Ca₅Ni₉Si₄ (R-3m) / DFT (r2SCAN) / calculated bandgap energy 0.00 eV
Be₂HCl₃ (Cmcm) / hybrid DFT (HSE06) / calculated bandgap energy 7.16 eV
CdTlSb (Pnma) / hybrid DFT (HSE06) / calculated bandgap energy 0.00 eV
Fe₂Mo₃O₈ (R3m) / r²SCAN+U / calculated bandgap energy 1.36 eV [observed: Fe2Mo3O8 (P63mc): band gap = 1.08 eV (300 K, ellipsometry)]